Calculated properties

r2SCAN gives the (10$\bar{1}$1) facet of nickel subsulfide (R32, no. 155) a molecular H$_{2}$O adsorption energy (DFT, r2SCAN) of -0.60 eV.
Experiment gives SrNbO3 (Pnma) a volume of 13.07 Å³/atom (diffraction). r2SCAN gives SrNbO3 (Pnma) a mean atomic volume of 13 Å3/atom.